Calculated properties

Crystal  Symmetry  Theory  Remark  Maximum zone-center phonon frequency (no LO-TO splitting) [cm⁻¹]  measured
Mn3PdO8  R-3m  r2SCAN+U+rVV10  without LO-TO splitting  621  -
Ba$_{3}$ZnGe$_{2}$O$_{8}$  P$\bar{3}$m1, trigonal  r²SCAN  has imaginary modes; without LO-TO splitting  820  -
CaIn2O4  Fd-3m  r²SCAN  without LO-TO splitting  598  -
CuZnO(AsO$_{4}$)  Pnnm, orthorhombic  r²SCAN  has imaginary modes; without LO-TO splitting  924  -
Ba$_{2}$Ni$_{7}$F$_{18}$  P$\bar{1}$, triclinic  r2SCAN+U  without LO-TO splitting  531  -
AuInO$_{2}$  R$\bar{3}$m, rhombohedral  r²SCAN  without LO-TO splitting  642  -
BaBiO$_{2}$I  Cmcm, orthorhombic  r²SCAN  without LO-TO splitting  528  -
Hf$_{3}$N$_{4}$  C2/m, monoclinic  r²SCAN  without LO-TO splitting  769  -
La$_{3}$WO$_{6}$Cl$_{3}$  P6$_{3}$/m, hexagonal  r²SCAN  without LO-TO splitting  776  highest zone-centre phonon = 777 cm⁻¹ (Raman)
YZnSn  P6$_{3}$/mmc, hexagonal  r²SCAN  without LO-TO splitting  206  -
BiHgN  C2/m, monoclinic  r2SCAN+rVV10  without LO-TO splitting  2355  -
Li$_{2}$TeO$_{4}$  P4$_{1}$22, tetragonal  r²SCAN  without LO-TO splitting  787  -